Al$_{7}$N$_{4}$Sb$_{3}$ [R3m, rhombohedral] by r2SCAN+rVV10 (remark: doubtful) → DOS within ~0.4 eV of E$_{F}$ 0.182 states/eV per atom
As3P [P-3m1] by HSE06+D3(BJ) → DOS within ~0.4 eV of E$_{F}$ 0.129 states/eV per atom, highest Γ-point phonon frequency of the simulation cell 390.3 1/cm, mixing enthalpy (reference states: P and As, both in space group P$\bar{3}$m1) 18.83 meV per atom
Cs2BiF6 [P-3m1] by PBEsol (remark: doubtful: the average over energy may be far from the value at the Fermi level itself, and can even change the other way) → DOS within ~0.4 eV of E$_{F}$ 0.304 states/eV per atom
NbVN2 [P-6] by LDA → DOS within ~0.4 eV of E$_{F}$ 0.209 states/eV per atom
BaCu$_{2}$O$_{3}$ [Cmmm, orthorhombic] by SCAN → DOS within ~0.4 eV of E$_{F}$ 0.295 states/eV per atom
In$_{6}$N$_{2}$P$_{2}$SbAs [P1, triclinic] by r2SCAN+rVV10 → DOS within ~0.4 eV of E$_{F}$ 0.059 states/eV per atom
rock-salt TiN [Fm-3m] by HSE06 → DOS within ~0.4 eV of E$_{F}$ 0.322 states/eV per atom, highest Γ-point phonon frequency of the simulation cell 577.0 1/cm
V2MoTe6 [C2/m] by r2SCAN+SOC → DOS within ~0.4 eV of E$_{F}$ 0.466 states/eV per atom
CaCuGa$_{3}$ [F222, orthorhombic] by r²SCAN → DOS within ~0.4 eV of E$_{F}$ 0.320 states/eV per atom, highest Γ-point phonon frequency of the simulation cell 248.0 1/cm
Au$_{2}$InSn$_{2}$Sb [P$\bar{4}$m2, tetragonal] by LDA → DOS within ~0.4 eV of E$_{F}$ 0.434 states/eV per atom
Sn2GeSi9 [P3m1] by SCAN → DOS within ~0.4 eV of E$_{F}$ 0.107 states/eV per atom
Zr$_{6}$Ta$_{3}$IrRh$_{2}$ [Cmmm, orthorhombic] by HSEsol → DOS within ~0.4 eV of E$_{F}$ 0.636 states/eV per atom, highest Γ-point phonon frequency of the simulation cell 222.0 1/cm
LaY3Rh4 [Cm] by N12 → DOS within ~0.4 eV of E$_{F}$ 0.501 states/eV per atom, mixing energy relative to LaRh and YRh in the Cmcm structure 4.365 meV per atom
CoNi$_{3}$ [C2/m, monoclinic] by OFR2 → DOS within ~0.4 eV of E$_{F}$ 1.195 states/eV per atom, spin polarisation of the electronic states near the Fermi level -68.01 %, highest spin moment of any atom 1.719 μB [lab value: CoNi3 (alloy, Fm-3m): ordered moment 1.9 μB (for Co, neutron diffuse scattering)]
Ti$_{2}$S$_{3}$Se [C2/m, monoclinic] by rVV10 → DOS within ~0.4 eV of E$_{F}$ 0.321 states/eV per atom
geversite (platinum diantimonide), -2.25% biaxial strain in the (001) plane by r²SCAN → DOS within ~0.4 eV of E$_{F}$ 0.127 states/eV per atom, strain energy per atom 20.98 meV per atom, average of the two in-plane principal stresses (tension taken as positive) -6.810 GPa
PtCu5 [P2/m] by LDA → DOS within ~0.4 eV of E$_{F}$ 0.314 states/eV per atom
Ca$_{3}$GaO [Pm$\bar{3}$m, cubic] by PBEsol → DOS within ~0.4 eV of E$_{F}$ 0.574 states/eV per atom
TiNbN [P4/nmm] by r2SCAN+D3(BJ) → DOS within ~0.4 eV of E$_{F}$ 0.507 states/eV per atom
La$_{3}$Bi$_{6}$SbAs$_{2}$ [C2/m, monoclinic], -1% biaxial strain in the (010) plane by PBEsol → DOS within ~0.4 eV of E$_{F}$ 0.533 states/eV per atom, strain energy per atom 2.105 meV per atom, average of the two in-plane principal stresses (tension taken as positive) -1.272 GPa
PbSb2Zn [I-42d] by r2SCAN+rVV10 → DOS within ~0.4 eV of E$_{F}$ 0.141 states/eV per atom
TaPt$_{2}$S$_{3}$Se$_{3}$ [Cm, monoclinic] by rVV10 → DOS within ~0.4 eV of E$_{F}$ 0.434 states/eV per atom, Voigt–Reuss–Hill shear modulus 21.26 GPa, Young's modulus E in the Hill approximation 54.53 GPa, Poisson's ratio (Voigt–Reuss–Hill average) 0.282
Sr4CoAu [P4/mmm] by PBEsol → DOS within ~0.4 eV of E$_{F}$ 1.199 states/eV per atom
Mg$_{4}$Au$_{4}$Al$_{3}$Ga [P$\bar{4}$3m, cubic] by r²SCAN → DOS within ~0.4 eV of E$_{F}$ 0.371 states/eV per atom